Relaxed structures from a DFT study of ZnSe (F-43m) with Sb on 6.25% of the Se sites (1.4×10²¹ cm⁻³); periodic array of neutral dopants, at the undoped r2SCAN lattice

They can include metastable forms, forms that only their symmetry keeps from distorting, and reference structures, such as a clean host or a free molecule. Many lattices were held, and may come from another functional.

A doped cell (Zn16SbSe15), relaxed in r2SCAN on the undoped crystal's lattice:
{"group": "I-43m", "cell": {"a": 11.333}, "sites": [["Sb", "2a", 0, 0, 0], ["Se", "6b", 0, 0, 0.5], ["Se", "24g", 0.0001, 0.2522, 0.2522], ["Zn", "8c", 0.1297, 0.1297, 0.8703], ["Zn", "24g", 0.1239, 0.1239, 0.3745]]}
